First-principles data

aluminum niobate (AlNbO₄) (F4̄3m) was studied in PBEsol, where its lowest optical phonon at the zone centre (negative if imaginary) equals 49.61 cm⁻¹, its mean electronic relative permittivity equals 2.314, its long-wavelength refractive index (mean over directions) equals 1.521 and its birefringence (extraordinary less ordinary index) equals 0.000. Ru₃Zn (P4/mmm) (on the lattice of Co3Zn) was studied in HSE06 (remark: without LO-TO splitting), where its highest zone-center phonon frequency equals 308 cm-1. YZnGa (P63mc) (at 4 GPa) was studied in r2SCAN (remark: without LO-TO splitting), where its highest zone-center phonon frequency equals 231 cm-1. Within HISS, MgZrIrIn (F4̄3m) (+3% uniaxial strain along [110]) is found to have a theoretical band gap of 1.12 eV. Within AM05, Sc3GaO (P63/mmc) is found to have a theoretical band gap of 0.00 eV. Ba₆S₅Te (C2/m) was studied in SevenNet-0 (machine-learned potential) (remark: without LO-TO splitting), where its highest zone-center phonon frequency equals 208 cm-1. WPdCo (Cmcm) was studied in PBEsol, where its density of states within about 0.2 eV of the Fermi level equals 0.766 states/eV per atom, its shear modulus (Hill average) equals 115.1 GPa, its Young's modulus (Hill average) equals 304.2 GPa, its Poisson's ratio (Hill average) equals 0.322, its longitudinal speed of sound in a polycrystal equals 5.458 km/s and its transverse speed of sound in a polycrystal equals 2.799 km/s. SnSi3 (P-4m2) (-3% uniaxial strain along [100]) was studied in r2SCAN, where its lattice constant c equals 5.814 Å, its density equals 3.669 g/cm³, its mean distance to the nearest neighbour equals 2.417 Å, its shortest distance from Si to its first shell of neighbours equals 2.366 Å, its longest distance from Si to its first shell of neighbours equals 2.558 Å and its mean transverse strain equals 0.613 %. KAuCl₂ (P6₃/mmc) was studied in HSE06, where its lattice constant a equals 4.973 Å, its lattice constant c equals 14.67 Å, its density equals 3.246 g/cm³ and its mean distance to the nearest neighbour equals 2.504 Å. B₂AsSb (R3m) (+3% uniaxial strain along [1-100]) was studied in PBEsol, where its volume equals 16.1 Å³/atom. Within evGW@r2SCAN, AgHg₂AlSe₃S (Cm) is found to have a theoretical smallest direct gap of 0.993 eV. Within MACE-MPA-0 (machine-learned potential), La₂PdCu (Amm2) (remark: without LO-TO splitting) is found to have a highest zone-center phonon frequency of 113 cm-1. Within PBEsol+DMFT, HfNbCSn (P6̄m2) is found to have a largest lasting moment of a d shell in the paramagnet of 0.133 μB, a largest instantaneous moment of a d shell of 1.710 μB and a mass enhancement of the quasiparticles of 1.073. Within LDA, SnCo₃Ge₂ (P6/mmm) is found to have a lowest optical phonon at the zone centre (negative if imaginary) of 97.50 cm⁻¹. When unstrained Ge (diamond, Fd-3m) is measured, the highest zone-centre phonon is 300.7 cm⁻¹ (single crystal, 298 K, Raman scattering). Within PET-OMat-S (machine-learned potential), 4H-germanium (-0.8% uniaxial strain along [11-20]) (remark: without LO-TO splitting) is found to have a highest zone-center phonon frequency of 280 cm-1. Experimentally, unstrained As2Se3 (P21/c) has a volume of 25.93 Å³/atom (diffraction). monoclinic As2Se3 (P21/c) (-1% uniaxial strain along [001]) was studied in LDA (remark: doubtful: it relaxed to a cell whose proportions differ from the given one's by over 8%), where its volume equals 22.9 Å³/atom.